compound, symmetry, system, functional, remark, result, experiment
CoV2Se4, C2/m, -1% uniaxial strain along [100], DFT (PBEsol), -, volume 16.0 Å³ per atom, -
AlB2N3, P63mc, -0.5% biaxial strain in the (0001) plane, DFT (LDA), -, volume 7.2 Å³ per atom, -
Pb₂ZrTiO₆ (PZT 50/50), "Amm2, No. 38", -, SevenNet-l3i5 (machine-learned potential), -, volume 14.5 Å³ per atom, -
Pd1 Pt1 Si2, "P2₁/m, No. 11", -, MACE-MPA-0 (machine-learned potential), -, formation energy -0.63 eV per atom, -
6H-zinc selenide, -, uniaxial strain ε = +3% along [1-100], DFT (r2SCAN), -, hole mass (harmonic mean over directions) 0.297 m_e, "unstrained ZnSe (phase not stated): hole mass 0.6 m_e (300 K, zincblende and wurtzite not distinguished)"
Al1 Cu2 In1 O4, "P-3m1, No. 164", constrained to the Cu₂InGaO₄ lattice, GW (G0W0@PBEsol), -, calculated smallest direct gap 2.205 eV, -
Ba2CaOsO6, Fm-3m, +1.5% biaxial strain in the (111) plane, revPBE, -, net magnetic moment 0.20 μB per atom, -
HfMoCN, Pm, -, PET-OMat-S (machine-learned potential), -, bulk modulus 255 GPa, -
Si3CGe2, Imm2, -2% uniaxial strain along [010], DFT (PBE), -, lattice constant a 3.639 Å; lattice constant b 10.81 Å; lattice constant c 5.252 Å; density 3.883 g/cm³; mean distance to the nearest neighbour 2.088 Å; shortest distance from Ge to its first shell of neighbours 2.371 Å, -
Mo1 Si6 W2, "C2/m, No. 12", ε_biax = +1% in the (001) plane, DFT (LDA), "doubtful: the average over energy may be far from the value at the Fermi level itself, and can even change the other way", density of states within about 0.2 eV of the Fermi level 0.088 states/eV per atom, -
cubic SrTiO3, Pm-3m, -, SCAN, without LO-TO splitting, highest zone-center phonon frequency 548 cm⁻¹, "highest zone-centre phonon 546 cm⁻¹ (cubic perovskite, earlier experimental reports)"
Mg3Cd5O8, Pm, on the lattice of Mg3Zn5O8, DFT (LDA), -, mean distance to the nearest neighbour 1.982 Å; mean distance from the Cd site to its 4 nearest neighbours 2.141 Å, -
In1 O6 V3, "R3, No. 146", constrained to the V₃GaO₆ lattice, PW91, -, largest spin moment on one atom 1.309 μB, -
NbAs (niobium arsenide), "I4₁md, No. 109", constrained to the NbP lattice, PET-OMAD-S (machine-learned potential), without LO-TO splitting, highest zone-center phonon frequency 338 cm⁻¹, "unstrained NbAs (non-centrosymmetric body-centred tetragonal (NbAs type), I41md): highest zone-centre phonon 268.2 cm⁻¹ (single crystal, 300 K, polarized micro-Raman)"
Ga1 Sn1 V6, "Pm-3, No. 200", ferromagnetic, DFT (PBEsol), -, net magnetic moment 0.21 μB per atom, -
AgGaTe₂ (silver gallium telluride), "I-42d, No. 122", -, DFT (r2SCAN), -, hole mass (harmonic mean over directions) 0.163 m_e; melting point 924.2 K, melting point 999 K (simultaneous differential calorimetry and thermogravimetry)
wurtzite InN, P63mc, -, PET-OMat-S (machine-learned potential), -, formation energy 0.03 eV per atom, formation enthalpy -4.8 kcal/mol (298 K)
Cu3 Ru5, "Im-3m, No. 229", under 2 GPa pressure, DFT (PBEsol), -, calculated band gap 0.00 eV, -
Cd1 S2 Sn1, -, sheet, HSE06@PBE, -, calculated smallest direct gap 2.788 eV, -
Al1 Mo1 Nb1 Ti1, "F-43m, No. 216", -, PET-OMat-S (machine-learned potential), -, longitudinal speed of sound in a polycrystal 5.666 km/s; transverse speed of sound in a polycrystal 2.433 km/s; elastic Debye temperature 321.3 K, -
2H-silicon carbide, -, input structure: wurtzite (B4), DFT (PBE), -, calculated smallest direct gap 3.977 eV, "SiC (3C, F-43m): smallest direct gap 6.0 eV (298 K)"
VTiSi, F-43m, -, MACE-MPA-0 (machine-learned potential), doubtful: the cell is unstable against strain in DFT, shear modulus (Hill average) 15.82 GPa; Young's modulus (Hill average) 45.33 GPa; elastic constant C11 127.6 GPa; elastic constant C12 103.8 GPa; elastic constant C44 19.16 GPa; Poisson's ratio (Hill average) 0.432, -
Ge4 Si3 Sn1, "Cm, No. 8", -, rev-vdW-DF2, doubtful: it includes the strain energy of another functional's geometry, energy relative to the Cm order with 33% unlike pairs 9.158 meV/atom, -
Ge1 Mo1 Si1, "I4mm, No. 107", ε_biax = -1% in the (001) plane, DFT (PBEsol), -, volume 13.9 Å³ per atom, -
Mo1 S2 Se2 Ta1, "P-6m2, No. 187", -, DFT (r2SCAN), doubtful: it includes the strain energy of another functional's geometry, formation energy -0.97 eV per atom, -
PtPdTe2Se2, P3m1, -, PET-MAD-S 1.6 (machine-learned potential), -, shear modulus (Hill average) 23.76 GPa; Young's modulus (Hill average) 59.74 GPa; elastic constant C11 121.5 GPa; elastic constant C12 41.63 GPa; elastic constant C13 21.92 GPa; elastic constant C33 34.27 GPa, -
Cr1 O6 W1, "P4/mmm, No. 123", -, DFT (PBEsol), -, lattice constant a 3.727 Å; lattice constant c 7.371 Å; density 5.383 g/cm³; mean distance to the nearest neighbour 1.834 Å, -
N2 V1 W1, "P6₃/mmc, No. 194", uniaxial strain ε = +1.2% along [11-20], DFT (PBE), -, volume 9.5 Å³ per atom, -
Cl4 F2 Zr3, -, "sheet, in-plane uniaxial ε = -1.5%, ⊥ shortest lattice translation", HSE06@PBE, -, electron affinity 2.52 eV, -
semi-Heusler copper manganese antimonide, -, constrained to the MnPtSb lattice, DFT (r2SCAN), -, elastic Debye temperature 269.6 K, -
Ge2 Ti1 Zr1, "Pmmn, No. 59", under 6 GPa pressure, DFT (r2SCAN), -, calculated band gap 0.00 eV, -
Ge1 S2 Sn1, "R3m, No. 160", -, DFT (PBE), -, elastic constant C13 24.89 GPa; elastic constant C33 34.74 GPa; elastic constant C44 25.83 GPa; Poisson's ratio (Hill average) 0.259; longitudinal speed of sound in a polycrystal 3.737 km/s; transverse speed of sound in a polycrystal 2.131 km/s, -